Calculated properties

GGA-PBE gives LuGa3O6 [Cm, no. 8] (remark: doubtful) a minimum optical phonon frequency ω_min at the Γ point (imaginary modes negative) of 40.32 cm⁻¹.

GGA-PBE gives indium(II) telluride-II an atomic volume of 31.1 Å³ per atom. Experimentally, it has a volume of 29.22 Å³/atom (diffraction).